Computed values

With r²SCAN, we obtain for the (331) surface of Mn2CuGa (Fm-3m) a vacuum work function of 4.27 eV. With r2SCAN+rVV10, we obtain for MgSn<sub>2</sub>Sb<sub>2</sub> (01-15) (R-3m) a vacuum work function of 4.25 eV. With r²SCAN, we obtain for Mn<sub>4</sub>Rh<sub>3</sub>Pt (112) (P4/mmm) a vacuum work function of 4.47 eV. With r²SCAN, we obtain for ZnVN<sub>2</sub> (120) (Pna2<sub>1</sub>) a vacuum work function of 3.91 eV. With r²SCAN, we obtain for the (211) surface of Heusler Pd2TiSn (Fm-3m) a vacuum work function of 4.31 eV. Calculations on Mn<sub>3</sub>CoPd<sub>2</sub> (102) (P4/mmm) with r²SCAN yield a vacuum work function of 4.10 eV. Calculations on LuScVFe<sub>3</sub> (110) (P2<sub>1</sub>3) with r²SCAN yield a vacuum work function of 3.58 eV. Calculations on Fe<sub>5</sub>Ir<sub>7</sub> (041) (Cmmm) with r²SCAN yield a vacuum work function of 4.84 eV. Calculations on CsCl-type ruthenium monosilicide (100) (Pm-3m) with r²SCAN yield a vacuum work function of 4.67 eV. With r²SCAN, we obtain for the (312) surface of WTc4 (I4/m) a vacuum work function of 4.23 eV. Calculations on MnRu<sub>3</sub> (0001) (P6<sub>3</sub>/mmc) with r²SCAN yield a vacuum work function of 4.80 eV. With r²SCAN, we obtain for Ru<sub>4</sub>O<sub>9</sub> (31-1) (C2/c) a vacuum work function of 6.40 eV. With r²SCAN, we obtain for AgCu<sub>2</sub>SbS<sub>4</sub> (102) (I-42m) a vacuum work function of 5.58 eV. Calculations on the (110) surface of Co2CuGa4 (P4/mmm) with r²SCAN yield a vacuum work function of 4.35 eV. With r²SCAN, we obtain for orthorhombic yttrium nickelate (001) a vacuum work function of 5.54 eV. Calculations on Sn<sub>2</sub>Ge (101) (C2/m) with r²SCAN yield a vacuum work function of 4.22 eV. With r²SCAN, we obtain for the (31-1) surface of La3Rh2Ge4 (C2/m) a vacuum work function of 3.40 eV. Calculations on the (110) surface of MgTi4Fe2 (I4/mmm) with r²SCAN yield a vacuum work function of 4.16 eV. With r²SCAN, we obtain for the (110) surface of HfPt6In (Fm-3m) a vacuum work function of 4.52 eV. With r²SCAN, we obtain for CaNi<sub>4</sub>P<sub>2</sub> (201) (P4<sub>2</sub>/mnm) (nonmagnetic calculation) a vacuum work function of 3.92 eV. Calculations on K<sub>2</sub>NiP (11-20) (P-6m2) (nonmagnetic calculation) with r²SCAN yield a vacuum work function of 2.05 eV. With r²SCAN, we obtain for the (120) surface of Mn2C (Pnnm) a vacuum work function of 4.15 eV. With r²SCAN, we obtain for dihafnium silicide (312) (I4/mcm) a vacuum work function of 3.81 eV. With r²SCAN, we obtain for iridium monosilicide (100) (P2<sub>1</sub>3) a vacuum work function of 4.68 eV. In the lab, IrSi (Pnma) shows a work function of 5.08 eV (photoemission in UHV).